{"formula": "Ra2AsI", "sg": "R-3m", "case": "(11-20) surface, 7.4 Å film", "xc": "HSE06", "ionization potential [eV]": 3.13}
{"formula": "Zn₄RhIrSi₂(112̄0) surface", "sg": "#187", "case": "10.1 Å film", "xc": "r²SCAN", "mean distance to the nearest neighbour [Å]": 2.428, "distance between the film's outermost nuclei [Å]": 8.081, "shortest distance between two atoms [Å]": 2.228}
{"formula": "L12 Co₃Ta", "case": "substitutional tungsten on the tantalum site (W_Ta), 12.5% W", "xc": "r²SCAN", "density of states within about 0.4 eV of the Fermi level [states/eV per atom]": 0.783}
{"formula": "Sb₂Te₅", "sg": "#12", "case": "isolated sheet, 2 layers", "xc": "rVV10", "calculated band gap [eV]": 0.56}
{"formula": "SrAuBi", "sg": "P-6m2", "case": "(11-20) surface, 7.2 Å film", "xc": "r²SCAN", "remark": "doubtful: the k-mesh, or the interpolation on it, may be too coarse", "work function [eV]": 3.38}
{"formula": "IrFeTiHf", "sg": "#216", "case": "neutral missing hafnium atom (v_Hf), 32-atom cell, from the pure elements", "xc": "r²SCAN", "remark": "doubtful", "formation energy [eV]": 3.73}
{"formula": "TaHfSe₂Te₂", "sg": "#10", "case": "isolated sheet, 2 layers", "xc": "rVV10", "work function [eV]": 4.72}
{"formula": "MgLaAgIn", "sg": "F-43m", "case": "(110) surface, 5.1 Å film", "xc": "HSE03+SOC", "work function [eV]": 3.28}
{"formula": "Zr₂SOH₂Br₂", "sg": "#6", "xc": "HSE06+D3", "volume [Å³/atom]": 17.3}
{"formula": "Ga₃Rh₂RuSc₃(101̄0) surface", "sg": "#189", "case": "12.6 Å film", "xc": "GGA-PBEsol", "work function [eV]": 3.99}
{"formula": "Tl₂Li₃Br₅", "sg": "#12", "xc": "r2SCAN+SOC", "remark": "doubtful: it includes the strain energy of another functional's geometry", "formation energy [eV/atom]": -1.48}
{"formula": "MnInF₃", "sg": "#40", "xc": "HSEsol", "remark": "not the ground state", "largest spin moment on one atom [μB]": 4.312}
{"formula": "Al₃GaP₂Sb₂", "sg": "#8", "xc": "HSE06", "calculated widest gap near the Fermi level [eV]": 1.232, "calculated gap between filled and empty levels [eV]": 1.232}
{"formula": "ZnNiIrSr", "sg": "#160", "xc": "r²SCAN", "density of states within about 0.2 eV of the Fermi level [states/eV per atom]": 0.507, "mean Fermi velocity [10⁵ m/s]": 4.136}
{"formula": "Mg4La2PtAg", "sg": "Amm2", "case": "(010) surface, 6.6 Å film", "xc": "r²SCAN", "surface energy [J/m2]": 0.97}
{"formula": "Ag₈Sc(110) surface", "sg": "#139", "case": "18.3 Å film", "xc": "r2SCAN+SOC", "surface energy [J/m2]": 0.95}
{"formula": "CuInTe2", "sg": "I-42d", "case": "Sr substituting for In, 1 in 8", "xc": "HSE06", "calculated widest gap near the Fermi level [eV]": 0.941, "calculated gap between filled and empty levels [eV]": 0.000, "measured": "undoped CuInTe2 (I-42d): band gap 0.98 eV"}
{"formula": "SnNiPdTi(110) surface", "sg": "#216", "case": "11.0 Å film", "xc": "r2SCAN-L", "remark": "doubtful: it includes the strain energy of another functional's geometry", "surface energy [J/m2]": 1.30}
{"formula": "NiCoLa₂N", "sg": "#123", "case": "neutral hydrogen at an interstitial site (Hᵢ), 30-atom cell, from the pure elements", "xc": "r²SCAN", "remark": "doubtful: the cells may differ in a second way, such as a distortion that only some of them made, so their differences needn't come from the stated change", "formation energy [eV]": -0.55}
{"formula": "Zr₂O(001) surface", "sg": "#136", "case": "6.5 Å film", "xc": "r²SCAN", "work function [eV]": 3.22}
{"formula": "Heusler GaCu₂Sc", "xc": "GGA-PBEsol", "formation energy [eV/atom]": -0.41}
{"formula": "Al6Ge5", "sg": "R-3c, rhombohedral", "case": "substitutional Cl on the Al site, site fraction 1/24", "xc": "r²SCAN", "substitution energy [eV]": 0.32}
{"formula": "Ga₄Zn₃Mg₂(110) surface", "sg": "#69", "case": "6.6 Å film", "xc": "PET-OMAD-S (machine-learned potential)", "remark": "doubtful: the cells may differ in a second way, such as a distortion that only some of them made, so their differences needn't come from the stated change", "surface energy [J/m2]": 0.70}
{"formula": "Zn₃MgO₄(110) surface", "sg": "#63", "case": "11.0 Å film", "xc": "r²SCAN", "surface energy [J/m2]": 0.92}
{"formula": "Ni₂Rh₂AsP", "sg": "#99", "xc": "AM05", "density of states within about 0.4 eV of the Fermi level [states/eV per atom]": 0.241}
{"formula": "Sc3BiSe4S2", "sg": "P21/m", "xc": "LDA", "remark": "doubtful: it includes the strain energy of another functional's geometry", "formation energy [eV/atom]": -1.43}
{"formula": "Hf₃C₂Sb", "sg": "#194", "case": "neutral native hafnium interstitial (Hfᵢ), 36-atom cell", "xc": "MS0", "density of states within about 0.4 eV of the Fermi level [states/eV per atom]": 0.343}
{"formula": "Hf₃Ge₃N₈", "sg": "#5", "case": "substitutional silicon on the germanium site (Si_Ge) (site 1 of 2), 1 in 6", "xc": "PET-OMat-S (machine-learned potential)", "substitution energy [eV]": -1.85}
{"formula": "CdS", "sg": "Pmmn", "case": "(010) surface, 12.7 Å film", "xc": "HSEsol+SOC", "calculated smallest direct gap [eV]": 2.375, "measured": "bulk CdS (P63mc): band gap 2.4 eV (bulk)"}
{"formula": "Bi₄Si₃O₁₂", "sg": "#220", "case": "substitutional vanadium on the bismuth site, 1 in 8", "xc": "DD-PBE0", "calculated gap between filled and empty levels [eV]": 4.086, "net spin moment of the cell [μB]": 2, "largest spin moment on one atom [μB]": 1.861}
{"formula": "Sn₂Au₃(010) surface", "sg": "#43", "case": "7.0 Å film", "xc": "GGA-PBEsol", "surface energy [J/m2]": 0.66}
{"formula": "PdSr₃", "sg": "#63", "case": "substitutional barium on the strontium site (Ba_Sr) (14-fold site), 1 in 18", "xc": "r2SCAN+SOC", "remark": "doubtful: it includes the strain energy of another functional's geometry", "substitution energy [eV]": 0.05}